Simulation summary

With DFT-HSE06, we obtain for SrCaSi (Pnma) a cell volume per atom of 33.9 A^3/atom. Experiment gives it a volume of 30.63 Å³/atom (diffraction). Calculations on Cs2HF (P4/mmm) with DFT-r2SCAN yield a cell volume per atom of 25.3 A^3/atom. Calculations on In₂Si₂Te₃Se₃ (R3, rhombohedral) with rev-vdW-DF2 yield a cell volume per atom of 28.1 A^3/atom. With DFT-r2SCAN, we obtain for Co₃RhN (Pm3̄m, cubic) a cell volume per atom of 10.7 A^3/atom. Calculations on MgCdS₂ (R3̄m, rhombohedral) with DFT-HSE06 yield a cell volume per atom of 18.9 A^3/atom. With r²SCAN+rVV10, we obtain for CsNiTaSe₃ (Cmcm, orthorhombic) (no spin) a cell volume per atom of 24.0 A^3/atom. With DFT-PBEsol, we obtain for HfZr2Zn (P4/mmm) a cell volume per atom of 20.1 A^3/atom. With DFT-r2SCAN, we obtain for LiV₃Au₂H₄ (P4/mmm, tetragonal) a cell volume per atom of 10.1 A^3/atom. With DFT-PBE, we obtain for CaSiP (P-6m2) a cell volume per atom of 20.6 A^3/atom. Calculations on Na₂CaGeO₄ (P2₁3, cubic) with DFT-r2SCAN yield a cell volume per atom of 13.9 A^3/atom. Calculations on TiFeOsSi (P4/nmm, tetragonal) with DFT-r2SCAN yield a cell volume per atom of 12.5 A^3/atom. With r²SCAN+rVV10, we obtain for Rb₂LiVO₄ (Pc, monoclinic) a cell volume per atom of 16.0 A^3/atom. Experimentally, Rb2LiVO4 (Cmc21) has a volume of 17.05 Å³/atom (diffraction). Calculations on Pd4GaAl5 (P-3m1) with DFT-r2SCAN yield a cell volume per atom of 15.9 A^3/atom. Calculations on La2MgTl (Fm-3m) with DFT-r2SCAN yield a cell volume per atom of 31.4 A^3/atom. With DFT-r2SCAN, we obtain for Zn(HCO₂)(OH) (Cc, monoclinic) a cell volume per atom of 10.1 A^3/atom. With DFT-r2SCAN, we obtain for niobium oxide phosphate (P1, triclinic) (no spin) a cell volume per atom of 14.2 A^3/atom. In the lab, NbPO5 (P4/n) shows a volume of 11.97 Å³/atom (298 K, diffraction). Calculations on K₃PdH₃ (P4/mbm, tetragonal) with r²SCAN+rVV10 yield a cell volume per atom of 20.2 A^3/atom. Measurements on K3PdH3 (P42/mnm) find a volume of 21.54 Å³/atom (diffraction). With r²SCAN+rVV10, we obtain for Hg₃Ga₂S₂Br₄ (C2/m, monoclinic) a cell volume per atom of 28.0 A^3/atom. With DFT-r2SCAN, we obtain for TlScS₂ (R3̄m, rhombohedral) a cell volume per atom of 23.3 A^3/atom. Calculations on RaW₃P₃ (P6₃/m, hexagonal) with DFT-r2SCAN yield a cell volume per atom of 22.5 A^3/atom. With DFT-r2SCAN, we obtain for BaSnH (P2₁/m, monoclinic) a cell volume per atom of 27.3 A^3/atom. With r²SCAN+rVV10, we obtain for Li5Al6H4 (R-3m) a cell volume per atom of 11.8 A^3/atom. Calculations on BaPdBi₂ (P4/nmm, tetragonal) with r²SCAN+rVV10 yield a cell volume per atom of 31.3 A^3/atom. Calculations on mercury indium selenide (P4̄m2, tetragonal) with HSE06+D3 yield a cell volume per atom of 28.9 A^3/atom. As measured, HgIn2Se4 (I-4) has a volume of 28.00 Å³/atom (diffraction). With rev-vdW-DF2, we obtain for Hg2Cd (I4/mmm) a cell volume per atom of 23.8 A^3/atom. Calculations on Th3CoBe2Al3 (P-62m) with DFT-r2SCAN yield a cell volume per atom of 19.6 A^3/atom. With rev-vdW-DF2, we obtain for GeBr₃Cl (P6₃mc, hexagonal) a cell volume per atom of 33.6 A^3/atom. Calculations on BaGeP2S6 (P21) with r²SCAN+rVV10 yield a cell volume per atom of 24.3 A^3/atom. With r²SCAN+rVV10, we obtain for LiLaI2 (R-3m) a cell volume per atom of 29.4 A^3/atom. With DFT-r2SCAN, we obtain for LaB₂C₂ (I4/mcm, tetragonal) a cell volume per atom of 11.6 A^3/atom. In experiments on LaB2C2 (P4/mbm), the volume is 11.55 Å³/atom (diffraction). With DFT-r2SCAN, we obtain for PaNi₅ (F4̄3m, cubic) a cell volume per atom of 12.9 A^3/atom. Calculations on Ba2Zn3I (R-3m) with r²SCAN+rVV10 yield a cell volume per atom of 33.0 A^3/atom.